Simulation summary

| compound | space group | system | method | remark | result | experimental value |
|---|---|---|---|---|---|---|
| diamond-cubic Ge | Fd-3m | - | DFT (LDA) | - | average volume per atom 21.8 Å³/atom | volume = 22.63 Å³/atom (298 K, diffraction) |
| NiRu3 | Pmmm | under 5 GPa pressure | PET-OMat-S (machine-learned potential) | - | average volume per atom 12.9 Å³/atom | - |
| AlInCdSe4 | - | atomically thin sheet | DFT (PBE) | - | mean NN distance 2.532 Å; thickness d from the bottommost to the topmost atom 10.09 Å; a 4.082 Å; mean first-shell distance at the Se site 2.627 Å | - |
| Ba2AlTaO6 | Fm-3m | - | GW (G0W0 from PBE) | - | calculated electronic band gap 5.23 eV | - |
| TaSe2 | C2/m | - | DFT (LDA) | - | calculated electronic band gap 0.00 eV | TaSe2 (phase not stated): band gap = 0 eV (a metal, no gap) |
| Sn6Cu2Au3Co | P-3m1 | - | DFT (r2SCAN) | - | electronic density of states near the Fermi level (within about 0.4 eV) 0.416 states/eV per atom | - |
| SnPtTi | F-43m | in the unit cell of TiPtGe | DFT (PBE) | - | lowest q = 0 optical phonon frequency ν_opt (minus sign if imaginary) 218.0 cm^-1; average electronic part of the relative permittivity 18.69; n_∞ (orientational average) 4.323; birefringence n_∥ − n_⊥ relative to the optic axis 0.000 | - |
| L10 TiGa | P4/mmm | -2.4% uniaxial strain along [001] | DFT (PBE) | - | lowest q = 0 optical phonon frequency ν_opt (minus sign if imaginary) 198.3 cm^-1 | - |
| AuNaTe | Cmcm | in the unit cell of CuAuTe | DFT (r2SCAN) | - | electronic density of states near the Fermi level (within about 0.2 eV) 0.211 states/eV per atom | - |
| ZrTaC | P3m1 | - | DFT (r2SCAN) | - | ρ_calc 10.26 g cm⁻³; mean NN distance 2.234 Å; a 3.202 Å; lattice parameter c 5.179 Å; average of the 3 shortest interatomic distances from the Zr site 2.314 Å | - |
| AlLiTe2 | I-42d | in the unit cell of LiGaTe2 | MS2 | - | calculated electronic band gap 2.80 eV | - |
| Na2Tl | P6/mmm | - | PW91 | without LO-TO splitting | highest-frequency Γ mode without LO–TO splitting 181 cm^-1 | - |
| YPbPS | P4/mmm | +2.4% biaxial strain in the (001) plane, other dimensions held | SevenNet-0 (machine-learned potential) | without LO-TO splitting | highest-frequency Γ mode without LO–TO splitting 202 cm^-1 | - |
| Al2GaSb3 | P3m1 | - | PBE0@PBE | - | calculated lowest direct bandgap 1.555 eV | - |
| cubic Laves phase Pd2Ca | - | - | vdW-DF-cx | - | average volume per atom 18.4 Å³/atom | - |
| B2 LaMg | Pm-3m | (001) biaxial strain, ε = -2% | r²SCAN+D3(BJ)-ATM | - | electronic density of states near the Fermi level (within about 0.2 eV) 0.981 states/eV per atom; mean carrier speed at the Fermi energy 3.777 10⁵ m/s; E_strained − E_unstrained 3.468 meV atom⁻¹; mean in-plane stress σ_∥ (positive = tensile) -0.898 GPa | - |